First-principles data

We ran PET-OMAD-S (machine-learned potential) on GeSnSbCl (space group Amm2) and found that its bulk modulus is 54 GPa.
When monoclinic zirconium tetrabromide (ZrBr₄) (space group P2/c, no. 13) (biaxially strained by -3% in the (001) plane) is calculated with GLLB-SC, the electron effective mass is 2.68 electron masses.
When trigonal HgZn₅Se₂Te₄ (space group P3m1, no. 156) is calculated with Stillinger-Weber (force field), the volume is 27.3 Å³ per atom.
We ran PBE on tetragonal ordered Ba₁.₅Sr₁.₅SnS (space group P4̄m2, no. 115) and found that its volume is 40.1 Å³ per atom.
We ran vdW-DF-C09 on monoclinic ordered In₀.₇₅Al₀.₂₅P₀.₅As₀.₅ (space group Cm, no. 8) (biaxially strained by +2% in the (001) plane) and found that its electron effective mass is 0.05 electron masses.
When trigonal Sn₂SiGe₃ (space group P3m1, no. 156) (biaxially strained by +2% in the (0001) plane) is calculated with PBEsol, the lattice constant a is 4.272 Å, the lattice constant c is 10.20 Å, the density is 4.982 g/cm³, the mean distance to the nearest neighbour is 2.542 Å, the shortest distance from Sn to its first shell of neighbours is 2.627 Å and the longest distance from Sn to its first shell of neighbours is 2.656 Å.
When trigonal In₃AlGa₂P₃As₃ (space group P31m, no. 157) (P31m configuration, 67% heteroatomic pairs) is calculated with HSEsol, the calculated band gap is 0.72 eV.
We ran LDA (VWN) on hexagonal WSTe (space group P6̄m2, no. 187) (biaxially strained by -1.2% in the (0001) plane) (remark: doubtful: the gap is so narrow that the bands may be crossed or inverted) and found that its calculated band gap is 0.04 eV.
When Co4N (space group Pm-3m) (spins ferromagnetic) is calculated with vdW-DF-cx, the density of states within about 0.4 eV of the Fermi level is 1.260 states/eV per atom, the spin polarisation near the Fermi level is -70.13 % and the largest spin moment on one atom is 1.864 μB. Measurements on Co4N (Pm-3m) find an ordered moment of 1.75 μB (film, for Co, 17 K, polarised neutron reflectivity at 0.5 T).
We ran PBEsol on RbAg2I3 (space group Cmcm) and found that its formation energy is -0.79 eV per atom.
When cubic Sr₂ZrFeO₆ (space group Fm3̄m, no. 225) is calculated with PBEsol, the magnetic moment is 0.20 μB per atom.
When β-Mg3As2 (space group P-3m1) is calculated with PW91, the volume is 22.0 Å³ per atom. Experiment gives Mg3As2 (Pn-3m) a volume of 22.70 Å³/atom (diffraction).
We ran PBEsol on cubic perovskite potassium cobalt trifluoride (remark: doubtful) and found that its density of states within about 0.4 eV of the Fermi level is 0.770 states/eV per atom.
We ran PBE on monoclinic ordered Cd₀.₅Mg₀.₅Cl₂ (space group C2/m, no. 12) and found that its electron effective mass is 0.45 electron masses.
We ran PBE on orthorhombic InAlAsBi (space group Pmm2, no. 25) and found that its calculated band gap is 0.00 eV.
We ran PET-OMat-S (machine-learned potential) on hexagonal CoCuSn₂ (space group P6̄m2, no. 187) and found that its lowest optical phonon at the zone centre (negative if imaginary) is 72.39 cm⁻¹.